Simulation summary

Li₃CaSbO₅ (space group P-1, No. 2)
functional: DFT-r2SCAN
volume: 10.6 Å³ per atom

CaAl2Ge2 (space group P-3m1)
functional: DFT-r2SCAN
volume: 21.5 Å³ per atom
measured: volume = 21.68 Å³/atom (293 K, diffraction)

Na₂HgCl₄ (space group Cmmm, No. 65)
functional: r2SCAN+rVV10
volume: 24.4 Å³ per atom

Rb₂KBa₂W₂O₈(AsO₄) (space group P-1, No. 2)
functional: r2SCAN0
volume: 20.5 Å³ per atom

Ta2Zn3Ga14Ge (space group R-3m)
functional: DFT-r2SCAN
volume: 16.6 Å³ per atom

Y₃InN (space group Pm-3m, No. 221)
functional: DFT-r2SCAN
volume: 22.2 Å³ per atom

Cu₁₁Zn₃GeS₁₅ (space group Cm, No. 8)
functional: DFT-r2SCAN
volume: 17.9 Å³ per atom

As₂Te₂Se (space group P2₁/c, No. 14)
functional: r2SCAN+rVV10
volume: 29.1 Å³ per atom

PdSi4O9N2 (space group P-1)
functional: r2SCAN+rVV10
volume: 13.8 Å³ per atom

Er₅Ga₃ (space group P6₃/mcm, No. 193)
functional: r2SCAN+rVV10
volume: 24.8 Å³ per atom
measured: volume = 24.96 Å³/atom (diffraction)

HgZn₂AsI₃ (space group Pmm2, No. 25)
functional: r2SCAN+rVV10
volume: 33.0 Å³ per atom

TlAgBi2SnSe3S2 (space group R3m)
functional: r2SCAN+rVV10
volume: 25.9 Å³ per atom

Ta3Bi (space group P4/nmm)
functional: r2SCAN+rVV10
volume: 21.2 Å³ per atom

Cs₃TaTe₂S₂ (space group Pnma, No. 62)
functional: r2SCAN+rVV10
volume: 41.8 Å³ per atom

Ca₂HfZrS₆ (space group P2₁/c, No. 14)
functional: DFT-r2SCAN
volume: 22.1 Å³ per atom

Pb₃Bi₂Te₆ (space group R-3m, No. 166)
functional: r2SCAN+rVV10
volume: 34.5 Å³ per atom

rock-salt InAs (space group Fm-3m, No. 225)
functional: DFT-r2SCAN
volume: 23.0 Å³ per atom
measured: InAs (F-43m): volume = 27.79 Å³/atom (diffraction)

ScZrN₂ (space group P4/mmm, No. 123)
functional: DFT-PBEsol
volume: 11.5 Å³ per atom

YCo₃O₆ (space group P2₁/c, No. 14)
functional: DFT-r2SCAN
volume: 9.6 Å³ per atom

LuY(BO₃)₂ (space group P-1, No. 2)
functional: r2SCAN0
volume: 11.6 Å³ per atom

HgSnAs₂ (space group I-42d, No. 122)
functional: DFT-r2SCAN
volume: 28.6 Å³ per atom

Lu₂IBr₅ (space group R3m, No. 160)
functional: DFT-r2SCAN
volume: 49.8 Å³ per atom

SmVO₄ (space group P2₁/c, No. 14)
functional: r2SCAN+U
volume: 12.9 Å³ per atom
measured: SmVO4 (I41/amd): volume = 13.89 Å³/atom (diffraction)

Hf₃ZrC₂ (space group R-3m, No. 166)
functional: DFT-r2SCAN
volume: 16.6 Å³ per atom

Cu₂O(SeO₃) (space group C2/m, No. 12)
functional: r2SCAN+U
volume: 14.7 Å³ per atom

LiAsSeS (space group Cc, No. 9)
functional: r2SCAN+rVV10
volume: 21.0 Å³ per atom

CsKHgGe (space group Pbcm, No. 57)
functional: r2SCAN+rVV10
volume: 36.0 Å³ per atom

NaSi₂ (space group P4₁32, No. 213)
functional: DFT-r2SCAN
volume: 21.6 Å³ per atom

Pr₆YGa (space group P4/mmm, No. 123)
functional: DFT-r2SCAN
volume: 34.1 Å³ per atom

Sr₂AuSi₃ (space group Fmmm, No. 69)
functional: DFT-r2SCAN
volume: 23.6 Å³ per atom

CaBeGe (space group P-6m2, No. 187)
functional: DFT-PBEsol
volume: 19.0 Å³ per atom

Nb₈V₂Re₄O₇ (space group P4/mmm, No. 123)
functional: DFT-r2SCAN
volume: 13.0 Å³ per atom